Co₃Ni₂AgIn₂ intermetallic (R3m) | PBEsol+DMFT | highest long-lived on-site d-electron moment in the paramagnetic (PM) phase 1.165 Bohr magnetons | instantaneous d-shell moment (maximum over sites) 1.666 Bohr magnetons | m*/m_band 3.389
CrB3 (R-3m), on the lattice of MoB3 | rSCAN (remark: doubtful: the average over energy may be far from the value at the Fermi level itself, and can even change the other way) | DOS near EF (about ±0.2 eV) 0.405 states/eV per atom
Fe₂CoPd intermetallic (Cmmm) | PET-OMat-S (machine-learned potential) | compression modulus 170 GPa
Ti₂Ni₄AlGa intermetallic (P4/mmm) | DFT (LDA) (remark: doubtful: it relaxed to a cell whose proportions differ from the given one's by over 8%) | mean atomic volume 12.0 Å³/atom
lead aluminum sulfide (PbAl₂S₄) (I422) | DFT-r2SCAN | mean atomic volume 23.3 Å³/atom
barium bismuth arsenide (Ba₃BiAs₄) (Immm), uniaxial strain ε = +1.5% along [001] | rVV10 | mean atomic volume 34.7 Å³/atom
Mo₂CoPt₂CuAl₂ (P-4m2) | DFT-PBEsol | DOS near EF (about ±0.2 eV) 1.052 states/eV per atom
cobalt nickel tungsten phosphide (CoNiW₂P₄) (P-3m1), +3% [0001]/[1-100] shear strain | DFT-r2SCAN | mean NN distance 2.293 angstrom | minimum first-shell distance around Co 2.234 angstrom | maximum distance from Co to its first-shell neighbors 2.279 angstrom
carbon diselenide (P4₂/mnm), 1.5 GPa | DFT (LDA) | mean atomic volume 23.1 Å³/atom
ErV₂ intermetallic (P6/mmm) | MS-PBEl | average band velocity magnitude at EF 2.551 10⁵ m/s | spin polarization P close to the Fermi level -16.77 % | largest atomic spin magnetic moment 2.705 Bohr magnetons
Cd₈SSe₂Te₅ (Pmm2) | PET-OMAD-S+D3(BJ) (machine-learned potential) | mean atomic volume 30.2 Å³/atom
nickel palladium lead oxide (NiPdPb₂O₈) (Imm2) | TM | calculated bandgap 0.00 eV
vanadium platinum selenide (VPtSe₄) (C2/m) | rMGGAC | calculated bandgap 0.00 eV
Re₃Ru intermetallic (Imm2) | PET-OMat-S (machine-learned potential) | mean atomic volume 14.7 Å³/atom
Pb2Zn2S3Te (Amm2) | DFT-HSE06 | calculated bandgap 0.98 eV
Fe5RuPd4 (Cmmm), -2% biaxial strain in the (100) plane | DFT-PBEsol | total magnetic moment per atom 1.46 μB/atom
In₂Al₄P₃Bi₃ (P3m1) | PET-OMAD-S (machine-learned potential) | compression modulus 53 GPa
niobium chromium carbide (Nb₃CrC₃) (R3m), +1.5% equibiaxial strain in (0001), other strain components zero | PET-MAD-S 1.6 (machine-learned potential) | strain energy per atom 9.396 meV/atom | mean biaxial stress (tension positive) 8.367 GPa
Cd₄SSeTe₂ (Amm2) | HSE06@PBE | calculated bandgap 1.21 eV
4Hc-TaSe2 (P63mc), +6.75% shear strain between [11-20] and [0001] | optB88-vdW | DOS near EF (about ±0.4 eV) 0.692 states/eV per atom
CsRbBr₂I₄ (R-3m) | DFT (LDA) | single-crystal elastic constant C13 2.39 GPa | single-crystal elastic constant C33 67.36 GPa | single-crystal elastic constant C44 2.82 GPa | Poisson's ratio (Voigt–Reuss–Hill average) 0.355 | vL (polycrystal) 2.389 km/s | transverse wave speed cT in a polycrystalline solid 1.131 km/s
lutetium aluminum oxide (Lu₃AlO) (Pm-3m) | DFT-HSE06 | DOS near EF (about ±0.2 eV) 0.527 states/eV per atom
BaPdPO6 (P312) | DFT-HSE06 | heat of formation -1.52 eV per atom
barium lanthanum copper sulfide (BaLa₂CuS₅) (I4/mcm) | DFT-PBEsol | mean atomic volume 22.7 Å³/atom
C5FeO5 (C2/c), at 1 GPa | PET-OMat-S+D3(BJ) (machine-learned potential) | mean atomic volume 14.3 Å³/atom; vs measured: C5FeO5 (C2/c) at ambient pressure: volume = 16.01 Å³/atom (diffraction)
copper zinc tin sulfide (Ama2), uniaxial strain ε = +0.8% along [100] | DFT-r2SCAN | reflectance at 589 nm 22.59 % | refractive index at 589 nm 2.649 | optical extinction coefficient at a wavelength of 589 nm 0.610 | refractive index at 193 nm 2.481 | optical extinction coefficient at a wavelength of 193 nm 1.708; vs measured: unstrained Cu2ZnSnS4 (I-4): refractive index = 2.715 (at 400 nm, 300 K, spectroscopic ellipsometry)
MgAg₂GeTe₄ (P1) | PBEsol+D3 (remark: doubtful: it includes the strain energy of another functional's geometry) | E − E(I-42m ordering) 1.604 meV/atom
paramelaconite (Cu₄O₃), uniaxial strain ε = -0.75% along [100] | MACE-MPA-0 (machine-learned potential) | mean atomic volume 12.3 Å³/atom; vs measured: unstrained Cu4O3 (I41/amd): volume = 12.09 Å³/atom (diffraction)
gadolinium molybdenum oxide (Gd₂MoO₂) (I4/mmm), +2% [001] uniaxial strain, lateral dimensions fixed | DFT-r2SCAN | total magnetic moment per atom 3.61 μB/atom
TaAl2O4 (Imma), on the lattice of TaGa2O4 | BEEF-vdW | calculated bandgap 0.00 eV
hafnium manganese carbide (HfMnC) (P-62m) | revTPSS | DOS near EF (about ±0.2 eV) 0.470 states/eV per atom
Pd₂Au₈InSn intermetallic (P-1), under biaxial strain of -2.25% in the (001) plane | AM05 | DOS near EF (about ±0.4 eV) 0.323 states/eV per atom